rock salt ZnO (#225) | LDA | V/N: 9.3 Å3/atom; vs expt.: ZnO (P63mc): volume = 11.90 Å³/atom (298 K, diffraction)
CsTlCl₃ (#225) | rSCAN | V/N: 34.7 Å3/atom